First-principles data

Task: estimate the DFT-r2SCAN result for intermetallic Ni₅Al₃ in P3m1, no. 156 (magnetic ordering: ferromagnetic).
Answer: magnetization M 0.24 μB/atom

Q: What does DFT-PBEsol give for Mg4HgSe5 in R-3m?
A: The 50th-percentile optical transition energy is 4.619 eV.

Task: estimate the SCAN result for Br₄ITl₅ in C2/m, no. 12 (remark: doubtful: it includes the strain energy of another functional's geometry).
Answer: heat of formation -0.96 eV per atom

Q: What does DFT (LDA) give for B₂InN₃ in P6₃/m, no. 176?
A: The calculated smallest direct gap is 1.912 eV.

Q: What does rVV10 give for C₂H₈CdI₂N₄Se₂ in P2₁/c, no. 14?
A: The m_e* is 0.56 m0.

As measured, Mn2SeTe (alloy, P63mc) has a band gap of 2.7 eV (film, UV-visible optical transmission).
Q: What does GW (G₀W₀@r2SCAN) give for Mn2SeTe in P3m1 (on the lattice of Cd2SeTe)?
A: The calculated energy gap is 1.25 eV.

Task: estimate the DFT (LDA) result for scandium oxide (Sc₂O₃) in R3̄, no. 148 (remark: doubtful: it includes the strain energy of another functional's geometry).
Answer: ΔE (vs. C2/m phase) 12.82 meV atom⁻¹

Q: What does PET-OMat-S (machine-learned potential) give for PdNi2 in P-3m1 (+1.5% biaxial strain in the (0001) plane)?
A: The average volume per atom is 12.7 A^3/atom.

Q: What does r2SCAN+rVV10 give for the tungsten aluminum sulfide WAlS₄ in Cmmm, no. 65?
A: The average volume per atom is 18.8 A^3/atom.

Q: What does DFT (LDA) give for Cu3Sn2Sb in P4/mmm (remark: doubtful)?
A: The DOS near E_F (about ±0.2 eV) is 0.405 states/eV per atom.

Q: What does DFT-HSE06 give for Na5InF8 in R-3m (started as C2/m)?
A: The calculated smallest direct gap is 6.710 eV, the 50th-percentile optical transition energy is 16.00 eV and the ΔE (vs. R3̄m phase) is 0.04 meV atom⁻¹.

Task: estimate the TPSSh result for the cesium indium bismuth iodide Cs₂InBiI₆ in Fm3̄m, no. 225 ((111) plane strained biaxially by +3%, remaining dimensions unchanged).
Answer: calculated smallest direct gap 1.369 eV

Task: estimate the CHGNet 0.3.0 (machine-learned potential) result for MoMnFeZn in F-43m (-1.5% biaxial strain in the (001) plane).
Answer: average volume per atom 12.9 A^3/atom

Task: estimate the DFT-r2SCAN result for intermetallic WGa in I4₁/amd, no. 141.
Answer: density 13.85 g/cm3, average nearest-neighbour interatomic distance 2.493 Å, unit cell dimension a 3.568 Å, c-axis lattice parameter 19.10 Å and mean distance d_avg of the 2 nearest atoms from the Ga site 2.420 Å

Task: estimate the DFT (LDA) result for intermetallic CoCu in Pm3̄m, no. 221.
Answer: magnetization M 0.71 μB/atom

Task: estimate the PET-OMat-S (machine-learned potential) result for C₂N₃Ti₄W in R3m, no. 160 (remark: without LO-TO splitting).
Answer: top zone-centre optical mode 680 cm⁻¹